{"formula": "orthorhombic Sr10Ge3Si3", "sg": "F222", "xc": "PET-OMAD-S (machine-learned potential)", "formation energy [eV per atom]": -0.51}
{"formula": "RhO2", "sg": "P42/mnm", "xc": "DFT (PBE)", "formation energy [eV per atom]": -0.84, "measured": "formation enthalpy -244.9 kJ/mol (powder, 298.15 K, solid-state EMF cell)"}